Computed values

Crystal; Symmetry; Case; Method; Remark; Result; expt.
Pu₂O₃; P-3m1, no. 164; +2.4% uniaxial strain along [11-20]; SOGGA11; -; maximum atom-resolved spin moment 4.940 μB; Pu2O3 (P-3m1): ordered moment = 0.6 μB (for Pu, below 19 K, by neutron diffraction, on a polycrystal)
3C-SiC; F-43m; -; DFT-HSE06; -; theoretical energy band gap 2.25 eV; band gap = 2.2 eV (β (cubic, diamond-type))
Li₃VS₃Te; R3m, no. 160; -; SevenNet-l3i5 (machine-learned potential); -; E_f -0.99 eV per atom; -
TiMo₂TaS₈; P-6m2, no. 187; -; GFN1-xTB (tight binding); doubtful: it relaxed to a cell whose proportions differ from the given one's by over 8%; "single-crystal elastic constant C33 85.93 GPa; single-crystal elastic constant C44 4.15 GPa; Poisson's ratio (Hill) 0.339"; -
BeZn₆Se₇; R3m, no. 160; -; DFT-r2SCAN; -; "single-crystal elastic constant C13 38.33 GPa; single-crystal elastic constant C33 128.9 GPa; single-crystal elastic constant C44 27.97 GPa; Poisson's ratio (Hill) 0.295; longitudinal acoustic velocity (polycrystalline average) 4.602 km/s; polycrystalline transverse sound velocity 2.481 km/s"; -
FeRh₄AuGa₂; P4/mmm, no. 123; -3% biaxial strain in the (001) plane; DFT-HSE06; -; magnetization M 0.58 μB/atom; -
TaNbMo2; Pmmm; -3% biaxial strain in the (010) plane; DFT-HSE06; -; "electronic density of states near the Fermi level (within about 0.2 eV) 0.587 states/eV per atom; avg. Fermi velocity v_F 7.380 10⁵ m/s; E(ε) − E(0) 29.29 meV/atom; average in-plane stress (tensile positive) -10.22 GPa"; -
NbIr2; Fd-3m; -; r2SCAN-L; -; electronic density of states near the Fermi level (within about 0.2 eV) 1.340 states/eV per atom; -
Sb₈Se₅STe₆; Cm, no. 8; +3% uniaxial strain along [100]; r2SCAN-L; -; theoretical E_g (direct) 0.568 eV; -
Fe₃Ir₂PdNi₆; Pmm2, no. 25; -; HSE12s; doubtful: the cell isn't fully relaxed; theoretical energy band gap 0.00 eV; -
Mg₃CdPbSeTe₄; Cm, no. 8; -; MACE-MPA-0 (machine-learned potential); without LO-TO splitting; top zone-centre optical mode 249 1/cm; -
AgHg₂ScSe₂S₂; P1, no. 1; -; PET-OMAD-S (machine-learned potential); without LO-TO splitting; top zone-centre optical mode 344 1/cm; -